{"formula": "Li2ZnGeS4", "sg": "Pmn21", "xc": "r2SCAN", "computed lowest direct bandgap [eV]": 2.743, "measured": "Li2ZnGeS4 (β, monoclinic, Pc): band gap 3.49 eV"}
{"formula": "UCuP2", "sg": "I4/mmm", "xc": "HSE12s", "net spin moment [μB/atom]": 0.5, "measured": "net moment 0.245 μB/atom (by magnetic measurements, on a single crystal)"}
{"formula": "InSnBi", "sg": "Pnma", "case": "+0.5% biaxial strain in the (010) plane", "xc": "r2SCAN", "length of lattice vector a [angstrom]": 9.717, "unit-cell parameter b [angstrom]": 3.265, "cell length c [angstrom]": 11.21, "volumetric mass density [g/cm³]": 8.267, "average nearest-neighbor distance [angstrom]": 3.189, "shortest Bi–X distance (X in the first shell) [angstrom]": 3.151}
{"formula": "Cu2CdSiS3Te", "sg": "Cm", "xc": "MVS", "computed Eg [eV]": 1.5}